{"compound": "Cu₂CdSnTe₃S", "space_group": "Cm", "system": "free carriers (electrons)", "method": "HSE06 with spin–orbit coupling", "Seebeck coefficient at 600 K and a carrier concentration of 1e+18 cm⁻³ [μV/K]": -430, "Seebeck coefficient at 600 K and a carrier concentration of 1e+19 cm⁻³ [μV/K]": -240, "Seebeck coefficient at 600 K and a carrier concentration of 1e+20 cm⁻³ [μV/K]": -95}
{"compound": "KFeF₄", "space_group": "Cmcm", "method": "r2SCAN+U", "energy above hull (E_hull) [meV/atom]": 0.0, "mass density [g/cc]": 3.10}
{"compound": "Sc₆WO₁₂", "space_group": "R-3", "method": "r2SCAN", "per-axis rms displacement of Sc atoms from equilibrium at 298 K [Å]": 0.070, "per-axis rms displacement of W atoms from equilibrium at 298 K [Å]": 0.054, "per-axis rms displacement of O atoms from equilibrium at 298 K [Å]": 0.078}
{"compound": "AgScZrSe₄", "space_group": "Imma", "method": "r2SCAN+rVV10", "remark": "without LO-TO splitting", "top zone-centre optical mode [cm-1]": 286}
{"compound": "B₄O₅F₂", "space_group": "C2/m", "method": "r2SCAN+rVV10", "remark": "has imaginary modes; without LO-TO splitting", "top zone-centre optical mode [cm-1]": 1450}
{"compound": "WMo₂S₆", "space_group": "P3m1", "method": "r2SCAN and r2SCAN+rVV10", "n (E ⊥ c)": 3.709, "refractive index for polarisation parallel to the c-axis": 2.227}
{"compound": "clinopyroxene ZnSiO3", "space_group": "C2/c", "method": "r2SCAN", "rms displacement of Zn along the a axis at 298 K [Å]": 0.099, "r.m.s. amplitude of vibration of zinc parallel to the b axis at 298 K [Å]": 0.100, "Zn c-axis RMS displacement at 298 K [Å]": 0.076, "rms displacement of Si along the a axis at 298 K [Å]": 0.068, "r.m.s. amplitude of vibration of silicon parallel to the b axis at 298 K [Å]": 0.076, "Si c-axis RMS displacement at 298 K [Å]": 0.064}
{"compound": "C₃H₁₁AlOSi", "space_group": "C2/c", "system": "free carriers (electrons)", "method": "r2SCAN with spin–orbit coupling", "largest ratio of power factor to scattering time at 300 K [×10¹⁰ W/(m K² s)]": 4.8, "largest ratio of power factor to scattering time at 600 K [×10¹⁰ W/(m K² s)]": 10, "largest ratio of power factor to scattering time at 900 K [×10¹⁰ W/(m K² s)]": 13}
{"compound": "RbAsF₆", "space_group": "R-3", "method": "r2SCAN", "static dielectric constant ε0": 4.6}
{"compound": "Ca₂Sb₂S₅", "space_group": "P2₁/c", "system": "hole carriers", "method": "HSE06 with spin–orbit coupling", "Seebeck coefficient at 300 K and a carrier concentration of 1e+18 cm⁻³ [μV/K]": 490, "Seebeck coefficient at 300 K and a carrier concentration of 1e+19 cm⁻³ [μV/K]": 292, "Seebeck coefficient at 300 K and a carrier concentration of 1e+20 cm⁻³ [μV/K]": 104, "Seebeck coefficient at 300 K and a carrier concentration of 1e+21 cm⁻³ [μV/K]": 37}
{"compound": "Y₂PdO₄", "space_group": "Pbca", "system": "evaluated at temperature T = 600 K", "method": "r2SCAN", "median MFP of heat-carrying phonons [nm]": 7.8, "median heat-carrier speed [km s⁻¹]": 2.9, "median phonon lifetime (heat-carrying modes) [ps]": 2.7}
{"compound": "Cs₂GeF₆", "space_group": "Fm-3m", "system": "hole carriers", "method": "r2SCAN with spin–orbit coupling", "remark": "The holes are so heavy that they may hop rather than move in bands, which the calculation assumes", "Seebeck coefficient at 300 K and a carrier concentration of 1e+18 cm⁻³ [μV/K]": 888, "Seebeck coefficient at 300 K and a carrier concentration of 1e+19 cm⁻³ [μV/K]": 689, "Seebeck coefficient at 300 K and a carrier concentration of 1e+20 cm⁻³ [μV/K]": 490, "Seebeck coefficient at 300 K and a carrier concentration of 1e+21 cm⁻³ [μV/K]": 291}
{"compound": "α-N", "space_group": "Pa-3", "method": "r2SCAN+rVV10", "average self-force constant of N [N/m]": 804}
{"compound": "half-Heusler LiZnSb", "method": "r2SCAN", "remark": "signs depend on the cell's orientation", "ionic Pockels tensor component r41^ion [pm/V]": 1.34}
{"compound": "Pd5InP", "space_group": "P4/mmm", "method": "r2SCAN", "mean vibrational wavenumber of the Pd sublattice [cm-1]": 139, "mean vibrational wavenumber of the In sublattice [cm-1]": 126, "mean vibrational wavenumber of the P sublattice [cm-1]": 283}
{"compound": "beta-FeMoO₄", "space_group": "C2/m", "experiment": "FeMoO4 (C2/m): highest zone-centre phonon = 926 cm⁻¹ (nanostructure, Raman)", "method": "r2SCAN+U", "remark": "has imaginary modes; without LO-TO splitting", "top zone-centre optical mode [cm-1]": 953}
{"compound": "CrNbO₄", "space_group": "I4₁md", "system": "evaluated at temperature T = 600 K", "method": "r2SCAN+U", "κL,a [W/mK]": 4.4, "κ_lat (b axis) [W/mK]": 4.4, "c-axis phonon thermal conductivity kph [W/mK]": 5.2}
{"compound": "Ba₂MgO₃", "space_group": "C2/c", "system": "hole carriers", "method": "HSE06 with spin–orbit coupling", "Seebeck coefficient at 300 K and a carrier concentration of 1e+18 cm⁻³ [μV/K]": 678, "Seebeck coefficient at 300 K and a carrier concentration of 1e+19 cm⁻³ [μV/K]": 481, "Seebeck coefficient at 300 K and a carrier concentration of 1e+20 cm⁻³ [μV/K]": 289, "Seebeck coefficient at 300 K and a carrier concentration of 1e+21 cm⁻³ [μV/K]": 128}
{"compound": "FeVSbO₆", "space_group": "P4₂nm", "method": "r2SCAN+U and HSE06", "remark": "signs depend on the cell's orientation", "piezoelectric matrix element e15 (stress-charge form) [C/m²]": 0.03, "piezoelectric matrix element e31 (stress-charge form) [C/m²]": 0.19, "piezoelectric matrix element e33 (stress-charge form) [C/m²]": 0.35}
{"compound": "Cu₂V₆O₁₅", "space_group": "P-1", "method": "r2SCAN+U", "remark": "has imaginary modes; may be too low, without LO-TO splitting", "frequency of the highest phonon mode [cm-1]": 995}
{"compound": "ordered Mg₀.₅Cd₀.₅S", "space_group": "Cm", "system": "free carriers (electrons)", "method": "HSE06 with spin–orbit coupling", "Seebeck coefficient at 300 K and a carrier concentration of 1e+18 cm⁻³ [μV/K]": -309, "Seebeck coefficient at 300 K and a carrier concentration of 1e+19 cm⁻³ [μV/K]": -133, "Seebeck coefficient at 300 K and a carrier concentration of 1e+20 cm⁻³ [μV/K]": -35}
{"compound": "CoGeRuO₆", "space_group": "P-31c", "method": "r2SCAN+U", "vibrational Helmholtz energy A_vib at 50 K [meV/atom]": 72, "vibrational Helmholtz energy A_vib at 100 K [meV/atom]": 71, "vibrational Helmholtz energy A_vib at 200 K [meV/atom]": 64, "vibrational Helmholtz energy A_vib at 298 K [meV/atom]": 50, "vibrational Helmholtz energy A_vib at 600 K [meV/atom]": -27, "vibrational Helmholtz energy A_vib at 1000 K [meV/atom]": -184}
{"compound": "BaPd(IO₃)₄", "space_group": "P1", "method": "r2SCAN", "remark": "signs depend on the cell's orientation", "r22 [pm/V]": 1.31, "r12 [pm/V]": 1.29, "r23 [pm/V]": 1.12, "r41 [pm/V]": 1.09, "r52 [pm/V]": -0.41, "r13 [pm/V]": -0.03}
{"compound": "LiTaO₂", "space_group": "P6₃/mmc", "system": "evaluated at temperature T = 300 K", "method": "r2SCAN", "median MFP of heat-carrying phonons [nm]": 41, "median heat-carrier speed [km s⁻¹]": 3.6, "median phonon lifetime (heat-carrying modes) [ps]": 12}